Calculated properties

Compound & Space group & Case & Theory & Remark & Result & lab value \\
\hline
rhombohedral LiTi$_6$C$_5$O$_2$ & R3m & - & DFT-r2SCAN & - & ρ(300 K) for 8 nm × 8 nm wire (r2SCAN, SOC-corrected where applicable) 40.8 μΩ cm; electron Drude lifetime τ$_D$ at room temperature from r2SCAN, with spin–orbit correction if any 17.5 fs; r2SCAN Ziman electron-phonon resistivity at 77 K, SOC-corrected where applicable 1.57 μΩ cm; r²SCAN intraband plasma frequency with spin-orbit coupling correction, if any 2.78 eV; phonon-limited temperature coefficient of resistivity α (300 K) 0.516 % per K; r2SCAN electrical resistivity anisotropy ratio (max/min, including any SOC correction) 628.01 & - \\
tetragonal BaCu$_2$O$_2$ & I4$_1$/amd & temperature: 300 & Boltzmann equation in PET-MAD, on a structure that the potential relaxed and DFT didn't & - & mean lattice thermal conductivity κ$_L$ at room temperature (BTE, machine learning potential) 2.45 W m-1 K-1; largest eigenvalue of the κ$_l$ tensor at room temperature (MLIP + BTE) 2.74 W m-1 K-1; lowest principal lattice thermal conductivity (LTC) at room temperature from a phonon BTE calculation with a machine learning potential (MLP) 1.86 W m-1 K-1; MLIP-based Boltzmann-transport lattice thermal conductivity anisotropy (highest/lowest direction) at room temperature 1.47; κ$_L$,avg (300 K, isotopically pure, BTE, MLIP) 2.46 W m-1 K-1; mean frequency-normalised phonon linewidth at room temperature from MLIP-based Boltzmann transport 4.64 % & - \\
TlGaGeSiO6 & I41/a & - & DFT-HSE06 & - & calculated direct gap E$_g$^dir 5.50 eV & - \\
MoO3 & Ima2 & - & r2SCAN+U & - & total magnetic moment per atom 0.0 μ_B/atom & - \\
InF2 & Fm-3m & - & r2SCAN+rVV10 & - & spin polarization P of the electric current (P < 0 for minority spin) 0.00 %; Fermi velocity (RMS average) 4.38 10⁵ m/s; minimum plasma energy ħω_p over all directions 3.79 eV; ρ$_{0λ}$ 15.7 10⁻¹⁶ Ω m²; minimum ρλ over the transport axes 15.7 10⁻¹⁶ Ω m²; (ρλ)_max (worst axis) 15.7 10⁻¹⁶ Ω m² & - \\
rhombohedral NaSnTe$_2$ & R$\bar{3}$m & - & r2SCAN+rVV10 & - & mass density 5.44 g/cc; decomposition energy (negative if stable) 11 meV per atom; cohesive energy 2.98 eV atom⁻¹; total DOS at the Fermi energy 0.42 per eV per atom & - \\
famatinite Ga$_3$AlAs$_4$ & - & - & HSEsol & - & ΔH$_f$ -0.5 eV atom⁻¹ & - \\
trigonal Li$_2$LuYFe$_2$H$_{12}$ & P3m1 & - & Boltzmann equation in r2SCAN & - & relative coherence contribution to the lattice thermal conductivity at room temperature (BTE, r2SCAN) 3.00 %; κ$_L$ anisotropy (max/min) at room temperature from the r²SCAN phonon BTE 1.33; r2SCAN BTE phonon thermal conductivity κ$_{ph}$ in the direction of poorest heat conduction at room temperature 5.43 W m-1 K-1; mean relative phonon linewidth at room temperature (r2SCAN) 3.4 %; lattice thermal conductivity (κ$_{xx}$ + κ$_{yy}$ + κ$_{zz}$)/3 at room temperature in r2SCAN 6.62 W m-1 K-1 & - \\
hexagonal Ti$_4$SiN$_3$ & P6$_3$/mmc & - & DFT-r2SCAN & - & ω$_{log}$ 32.0 meV; clean-limit London penetration depth (r2SCAN) 58 nm; r2SCAN superconducting coherence length in the clean limit 54 nm; relative spread of the superconducting gap Δ$_k$ across the Fermi surface in r2SCAN 43 %; λ$_{ep}$⟨(ħω)²⟩ with the r²SCAN functional 1069 meV² & - \\
Cr2SiO5 & I41/amd & - & DFT-r2SCAN & - & largest atom-resolved magnetic moment 2.37 μ_B; volume magnetization μ$_{0M}$ 0.00 T; energy advantage of parallel spin alignment over the best alternative arrangement -95 meV per magnetic atom & - \\
hexagonal Sc$_3$Re$_2$Ge$_3$ & P6$_3$/mcm & - & DFT-r2SCAN & - & ΔH$_f$ -0.6 eV atom⁻¹ & - \\
rhombohedral RbKAs & R$\bar{3}$m & - & DFT-r2SCAN & - & cell volume per atom 36 Å^3/atom & - \\
triclinic AgAu$_3$O$_6$ & P1 & temperature: 300, mass of: O, mass: 64.0 & Boltzmann equation in r2SCAN, with O's mass set to 64 & - & directionally averaged κ$_L$ at room temperature from the r2SCAN phonon BTE with one element's mass altered 13.92 W m-1 K-1; r2SCAN Boltzmann-transport lattice thermal conductivity κ$_l$ along the best-conducting direction at room temperature after mass substitution on one element 17.57 W m-1 K-1; lattice thermal conductivity along the least conductive direction at room temperature (BTE, r2SCAN, one element's atomic mass modified) 7.54 W m-1 K-1; ratio of κ$_{ph}$ along the most conductive direction to that along the least conductive at room temperature with one element assigned a different mass (Boltzmann transport, r²SCAN meta-GGA) 2.33; direction-averaged κ$_L$ at room temperature without isotope scattering (r2SCAN phonon BTE, modified atomic mass for one element) 13.95 W m-1 K-1; average phonon linewidth-to-frequency ratio at room temperature from the r2SCAN Boltzmann transport equation with the mass of one element modified 0.58 % & - \\
orthorhombic Sr$_2$LaCu$_3$O$_6$ & Cmcm & - & DFT-r2SCAN & - & cell volume per atom 14 Å^3/atom & - \\
cubic ZnIr$_2$Se$_4$ & Fd$\bar{3}$m & - & r2SCAN+rVV10 & - & ΔH$_f$ -0.5 eV atom⁻¹ & - \\
orthorhombic KNa$_5$V$_2$O$_2$S$_6$ & Pna2$_1$ & - & DFT-PBEsol & - & cell volume per atom 22 Å^3/atom & - \\
LaGaGeO5 & Pbam & - & G0W0 with the Bethe-Salpeter equation (from r2SCAN) & estimated for the indirect exciton, with the direct one at 5.49 eV & calculated G0W0+BSE optical gap 5.32 eV & - \\
Nd2Zn6Ge3 & P-62m & - & DFT-r2SCAN & - & bulk elastic modulus 86 GPa & - \\
YTa2N4 & Cmcm & (001) surface & DFT-r2SCAN & - & surface energy σ 1.9 J m-2 & - \\
hexagonal Li$_3$(O$_2$)F & P6$_3$/mmc & - & rev-vdW-DF2 & - & total magnetic moment per atom 0.0 μ_B/atom & - \\
rhombohedral Mg$_4$Ni$_6$Ge$_2$AsO$_{16}$ & R3m & double counting: following, bands: r2scan, kelvin: 600, wavelength: 5000 & r2SCAN+DMFT at 600 K with no U on the anions, paramagnetic, from the conductivity under 0.5 eV & - & plasma energy from the DMFT conductivity integrated up to 0.5 eV 1.95 eV & - \\
rhombohedral CdGa$_4$As$_4$S & R3m & - & DFT-r2SCAN & - & mass density 5.17 g/cc; decomposition energy (negative if stable) 7 meV per atom; cohesive energy 3.20 eV atom⁻¹ & - \\
orthorhombic Hf$_2$TaAl & Cmcm & - & DFT-r2SCAN & - & bulk elastic modulus 133 GPa & - \\
Rb6BaBi7O21 & R-3 & - & DFT-r2SCAN & - & bulk elastic modulus 109 GPa & - \\
trigonal Sb$_2$Te$_2$Se & P$\bar{3}$m1 & - & DFT-HSE06 & - & calculated energy gap 0.4 eV & Sb2Te2Se (alloy, R-3m): band gap = 0.38 eV (4.2 K, infrared transmission) \\
monoclinic mercurous tungstate & C2/c & - & r2SCAN with independent particles and HSE06's gap, where absorption reaches 1 per μm & by direct transitions alone, 0.16 eV above the indirect gap & photon energy at α = 1 × 10⁴ cm⁻¹ 3.14 eV & - \\
Mo4N3H & P63/mmc & (10-10) surface & DFT-PBEsol & - & surface energy σ 1.9 J m-2 & - \\
rhombohedral lead hafnate & R3c & - & DFT-r2SCAN & - & bulk elastic modulus 96 GPa & PbHfO3 (orthorhombic perovskite, Pbam): bulk modulus = 142 GPa \\
Pt2TiO6 & P42/mnm & - & r2SCAN+U, from the elastic constants & - & polycrystalline longitudinal sound velocity 6.35 km/s; shear-wave speed in the polycrystal 3.04 km/s; Debye temperature θ$_D$ calculated from elastic constants 444 K & - \\
Ta2OsIrSi2 & Pmc21 & - & r2SCAN, with independent particles & - & film extinction coefficient at 193 nm 2.21; film refractive index at 193 nm 2.36; thickness needed to block 193 nm light to OD 3 47 nm & - \\
Tl2In4Ga4Te19 & P-4 & (100) surface & DFT-r2SCAN & - & ionization potential (IP) 4.9 eV & - \\
trigonal Hf$_2$Nb & P$\bar{3}$m1 & - & DFT-r2SCAN & - & mass density 12.07 g/cc; decomposition energy (negative if stable) 121 meV per atom; cohesive energy 6.26 eV atom⁻¹; total DOS at the Fermi energy 1.48 per eV per atom & - \\